K6MnZrTiO4F8 (space group C2/m, #12) / PBEsol+U (remark: without LO-TO splitting) / highest Γ-point phonon frequency: 781 cm⁻¹
MgAl3 (space group R-3m, #166) / DFT (r2SCAN) / average volume per atom: 17.4 Å^3/atom
Sc2CS (space group P63/mmc) / DFT (r2SCAN) / average volume per atom: 15.3 Å^3/atom
NaGa3SnP4 (space group P3m1, #156) / r²SCAN+rVV10 / B_0: 61 GPa
Y4AsS3 (space group I4/mmm) / DFT (r2SCAN) / ΔE_f: -2.17 eV/atom
VO2 (space group Pbca, #61), temperature: 300 / Boltzmann equation in r²SCAN+U / mean phonon Γ/ω (r2SCAN+U, 300 K): 1.4 % / off-diagonal share of the phonon thermal conductivity at 300 K in an r2SCAN+U BTE calculation: 4.91 %
YWO4 (space group Cmmm) / r²SCAN+U (remark: without LO-TO splitting) / highest Γ-point phonon frequency: 828 cm⁻¹
Zn4TeS3 (space group I-42m), (102) surface / r²SCAN+rVV10 / specific surface energy: 0.56 J/m^2
KGdS2 (space group R-3m, #166) / hybrid DFT (HSE06) (remark: the magnetic order is undecided) / largest site-resolved magnetic moment: 6.99 Bohr magnetons / volume magnetization μ_0M: 0.00 T / FM stabilisation energy against the most favourable competing order: -1 meV per magnetic atom
MgMo2O7 (space group P21, #4) / DFT (r2SCAN) / average volume per atom: 17.2 Å^3/atom [experiment: MgMo2O7 (P21/c): volume = 15.68 Å³/atom (diffraction)]
GdMnCoCu3 (space group Amm2, #38) / DFT (r2SCAN) / elastic shear modulus: 56 GPa / elastic modulus (E): 142 GPa
K2Cd2Te3 (space group P41212, #92) / r²SCAN+rVV10 / density: 4.62 g/cm3 / decomposition energy (negative if stable): 29 meV atom⁻¹ / cohesive energy per atom: 2.57 eV/atom
HgBe4Te5 (space group P21, #4) / HSEsol / computed E_g: 2.24 eV
Ta2Fe3Co (space group P63/mmc, #194) / DFT (r2SCAN) / average volume per atom: 13.3 Å^3/atom
Ba2PN3 (space group Cmce, #64) / r²SCAN+rVV10 / B_0: 91 GPa
Y3C2Cl2 (space group R-3m, #166) / r²SCAN+D4 / average volume per atom: 20.2 Å^3/atom
Y2ThGe4Si8O4 (space group R-3m), (10-11) surface / DFT (r2SCAN) (remark: perhaps lowered by a distortion) / specific surface energy: 1.37 J/m^2
CdGa2GeAs4 (space group I-42m, #121) / r²SCAN+rVV10 / magnetic moment per atom: 0.00 Bohr magnetons per atom
RaIn4Se7 (space group Pc) / DFT (r2SCAN) / magnetic moment per atom: 0.00 Bohr magnetons per atom
CsAlSiO4 (space group Pna21), temperature: 300 / Boltzmann equation in PET-MAD, on a structure that the potential relaxed and DFT didn't / relative weight of the Wigner coherence term in κ_lat at 300 K (BTE with an ML interatomic potential): 29.00 % / four-phonon scattering fraction for heat-carrying phonons at 300 K (BTE, MLIP): 20.0 % / phonon mean free path at 50% cumulative lattice thermal conductivity at 300 K (BTE, machine-learning potential): 2.1 nm / lattice thermal conductivity along the a axis at 300 K from the Boltzmann transport equation with a machine learning interatomic potential: 0.92 W m-1 K-1 / MLIP-based phonon thermal conductivity in the b direction at 300 K from Boltzmann transport theory: 2.15 W m-1 K-1 / κ_L,c(300 K) from MLIP + phonon BTE: 2.50 W m-1 K-1
RbNaMo2O4 (space group P63/mmc, #194) / r²SCAN+U / density: 5.71 g/cm3 / decomposition energy (negative if stable): 48 meV atom⁻¹
Cu2V2O7 (space group Fdd2, #43) / r²SCAN+U / computed E_g: 2.10 eV [experiment: band gap = 2.13 eV (powder, diffuse reflectance)]
β-GaSe / r²SCAN+D4 / density: 5.01 g/cm3 / decomposition energy (negative if stable): -91 meV atom⁻¹ [experiment: density = 5.03 g/cm³ (hexagonal)]
DyS2 (space group P21/c) / r²SCAN+rVV10 / average volume per atom: 19.8 Å^3/atom